First-principles data

Crystal  Symmetry  System  Theory  Remark  Result  expt.
monoclinic palladium platinum cadmium oxide Pd2PtCd2O8  C2/m  -  WC  -  cell volume per atom 12.6 A^3/atom  -
triclinic C9H11NO3  P1  -  HSE06+D3  -  a-axis length 4.738 Å; cell length b 6.517 Å; ρ_calc 1.386 g cm⁻³; average nearest-neighbor distance 1.125 Å  a = 4.801, b = 6.552, c = 7.505 Å (single crystal, 173 K, single-crystal X-ray diffraction, on the paper's own axes)
BaCu3O4  Cmmm  +1.5% uniaxial strain along [001]  r2SCAN-L  doubtful  largest atomic spin magnetic moment 0.475 μ_B  -
Pt3PdSe8  R-3m  on the lattice of Pt3PdS8  r2SCAN+D3(BJ)  -  average nearest-neighbor distance 2.469 Å; mean Se-site bond distance (CN = 3) 2.471 Å  -
C26H26Br2N2O3  P-1  -  LDA  doubtful: it includes the strain energy of another functional's geometry  formation enthalpy -0.13 eV atom⁻¹  -
Ti2N2S  Cmc21  +2% uniaxial strain along [001]  r²SCAN  without LO-TO splitting  highest optical phonon frequency at Γ 784 cm^-1  -
tetragonal yttrium scandium aluminum nitride Y2ScAlN4  I-4m2  -  PET-MAD-S 1.6 (machine-learned potential)  -  cell volume per atom 12.5 A^3/atom  -
cubic niobium rhodium boride NbRh3B  Pm-3m  -  MVS  -  mean density of states in a window of roughly ±0.2 eV centred on EF 1.282 states/eV per atom  -
Co3Ge2Te2  R-3m  -  rSCAN  -  net magnetization 0.60 Bohr magnetons per atom  -
rhombohedral Fe4NiGa2 intermetallic  R-3m  (0001) biaxial strain, ε = -1.5%  PET-OMat-S (machine-learned potential)  -  strain energy 5.921 meV atom⁻¹; mean in-plane stress (negative in compression) -5.392 GPa  -
tetragonal zircon BVO  -  -  r²SCAN  -  hole effective mass mh* harmonically averaged over directions 0.770 m0  -
rhombohedral zinc nickel oxide ZnNiO2  R3m  parallel spin alignment  HSE06  -  net magnetization 0.50 Bohr magnetons per atom  -